DFT results

r²SCAN run on rock-salt strontium monoselenide in Fm-3m, no. 225 finished: volume per atom = 30.9 Å3/atom; vs experiment: volume = 30.23 Å³/atom (diffraction)
r2SCAN+rVV10 run on K3As7 in P-3, no. 147 finished: volume per atom = 33.6 Å3/atom